When Al2Cu2NiPtTi2 in P-4m2 is calculated with vdW-DF, the cell volume per atom is 14.4 Å³/atom. Experimentally, H3PO4 (P212121) at ambient pressure has a volume of 8.90 Å³/atom (295 K, diffraction). When phosphoric acid in Cm (at 4 GPa) is calculated with rev-vdW-DF2, the cell volume per atom is 7.9 Å³/atom. Experiment gives C13H10N4O5 (C2) a volume of 9.89 Å³/atom (120 K, diffraction). We ran HSE06+D3 on C13H10N4O5 in C2 and found that its cell volume per atom is 9.8 Å³/atom. We ran HISS on GaNiPtIr in P4/nmm (remark: doubtful: it relaxed to a cell whose proportions differ from the given one's by over 8%) and found that its cell volume per atom is 13.6 Å³/atom. In the lab, NpBr3 (P63/m) shows a volume of 29.73 Å³/atom (diffraction). We ran HSE on neptunium tribromide in P63/m and found that its cell volume per atom is 30.5 Å³/atom. We ran r²SCAN+rVV10 on ZrPt4S7Se3 in P3m1 (+1.6% biaxial strain in the (0001) plane) and found that its cell volume per atom is 20.2 Å³/atom. Measurements on WN (P-6m2) find a volume of 10.23 Å³/atom (diffraction). When tungsten mononitride in I41md is calculated with r²SCAN, the cell volume per atom is 10.2 Å³/atom. We ran HSE on La2Y3ScO9 in P3m1 and found that its cell volume per atom is 14.0 Å³/atom. We ran GGA-PBEsol on Pb4BeMgS6 in Cm and found that its cell volume per atom is 23.8 Å³/atom. When NbCs2I6 in Fm-3m (-2.4% biaxial strain in the (110) plane) is calculated with PET-OMAD-S (machine-learned potential), the cell volume per atom is 39.0 Å³/atom. When Cr2Ti2HfN5 in R-3m is calculated with GGA-PBEsol (remark: not the ground state), the cell volume per atom is 9.4 Å³/atom. We ran r²SCAN on ScZn3AlO6 in R3m (-2.25% biaxial strain in the (11-20) plane) and found that its cell volume per atom is 11.0 Å³/atom. We ran PET-OMAD-S (machine-learned potential) on Ga2MgSSe3 in P1 (+2% uniaxial strain along [001]) and found that its cell volume per atom is 24.3 Å³/atom. We ran r²SCAN on CrTiHf2N4 in P2/m and found that its cell volume per atom is 10.4 Å³/atom. When TiLiNaF6 in P312 is calculated with GGA-PBEsol, the cell volume per atom is 11.5 Å³/atom. We ran rev-vdW-DF2 on selenium disulfide in R-3m and found that its cell volume per atom is 21.4 Å³/atom. When CIN in Pmmn is calculated with PBEsol+D3(BJ)-ATM, the cell volume per atom is 24.4 Å³/atom. We ran GGA-PBEsol on CrNb3C2N2 in P3m1 (spins alternating (0001) planes) and found that its cell volume per atom is 10.2 Å³/atom. When InSr2 in P-62m is calculated with HSE, the cell volume per atom is 40.8 Å³/atom. We ran r²SCAN on AuRhTa12Sb2 in Pmm2 and found that its cell volume per atom is 17.8 Å³/atom. As measured, CuO2 (Fmmm) has a volume of 18.93 Å³/atom (diffraction). When copper peroxide in R-3m is calculated with rev-vdW-DF2, the cell volume per atom is 10.0 Å³/atom. When KSiO2H in Cmcm is calculated with r²SCAN, the cell volume per atom is 23.1 Å³/atom. When Sn3Zr2Se10 in C2/m is calculated with DFT-LDA, the cell volume per atom is 24.7 Å³/atom. We ran rev-vdW-DF2 on Sc4Se3Te3 in R-3m (-1.5% biaxial strain in the (0001) plane) and found that its cell volume per atom is 26.1 Å³/atom. We ran GGA-PBEsol on Al3Ga5As8 in R3m and found that its cell volume per atom is 22.8 Å³/atom. When Cu2CeCd in P63/mmc is calculated with GGA-PBEsol, the cell volume per atom is 18.6 Å³/atom. We ran SevenNet-l3i5 (machine-learned potential) on SnCd2PbTe4 in Pmmm and found that its cell volume per atom is 31.4 Å³/atom. When CdMg2CaTe3Se in Fmm2 is calculated with PET-OMat-S (machine-learned potential), the cell volume per atom is 27.7 Å³/atom. We ran HSE on Al3CoTi4 in Cm and found that its cell volume per atom is 15.3 Å³/atom. When Hg4Zn2S3Te3 in P3m1 (at 4.5 GPa) is calculated with r²SCAN, the cell volume per atom is 26.3 Å³/atom. When Ge5Si4C in Imm2 (+1% biaxial strain in the (001) plane) is calculated with SevenNet-l3i5 (machine-learned potential), the cell volume per atom is 19.8 Å³/atom. In the lab, unstrained CaGeO3 (P-1) shows a volume of 14.31 Å³/atom (diffraction). When wollastonite-type calcium metagermanate (+1.6% biaxial strain in the (001) plane) is calculated with rigid-ion Morse (force field), the cell volume per atom is 14.7 Å³/atom.